According to rVV10, SrNiCuZn (R3m) has a formation energy of -0.21 eV per atom.
According to hybrid DFT (HSE06), WPt5 (P-62m) (at 3 GPa) has a calculated bandgap of 0.00 eV.
According to r2SCAN+rVV10, SnSeS4 (P2/m) has a formation energy of -0.17 eV per atom.
At the DFT (r2SCAN) level, Mo3In (Pm-3n) shows a formation energy of 0.13 eV per atom.
At the DFT-PBEsol level, Rh3Pt3Au2Zn4 (I4/mmm) (-2.4% uniaxial strain along [001]) (remark: without LO-TO splitting) shows a highest-frequency Γ mode without LO–TO splitting of 245 cm⁻¹.
According to DFT (LDA), TiMoSi3C5 (P3m1) has a D(E) averaged from about 0.2 eV below to about 0.2 eV above E_F of 0.333 states/eV per atom.
At the SevenNet-0 (machine-learned potential) level, Sc2ZnTiO6 (R-3) shows a bulk modulus K of 142 GPa.
According to hybrid DFT (HSE06), AgAlTe2 (P-4m2) has a calculated E_g^dir of 1.447 eV, a hole effective mass (harmonic mean over directions) of 0.309 m0, a VRH shear modulus G of 17.52 GPa, a Hill Young's modulus E_H of 46.63 GPa, a second-order elastic constant C11 of 76.87 GPa and a second-order elastic constant C12 of 23.29 GPa. In experiments on AgAlTe2 (I-42d), the band gap is 2.27 eV (300 K, room-temperature measurement quoted from Tell et al.).
According to hybrid DFT (HSE06), BeCd3STe3 (P3m1) has an average volume per atom of 29.9 A^3/atom.
At the WC level, cadmium germanium phosphide chalcopyrite shows a calculated bandgap of 0.72 eV. In the lab, it shows a band gap of 1.8 eV.
According to SCAN, B2 CoFe (Pm-3m) has a D(E) averaged from about 0.2 eV below to about 0.2 eV above E_F of 0.398 states/eV per atom, a Fermi-surface average of v_F of 5.994 10⁵ m/s, a spin polarization around the Fermi energy of -34.36 % and a maximum local spin moment of 2.999 Bohr magnetons. In experiments on it, the ordered moment is 2.9 μB (for Fe, ordered alloy, neutron diffraction and magnetometer).
According to MS1, Al4As2PSb (I-4) has a formation energy of -0.53 eV per atom.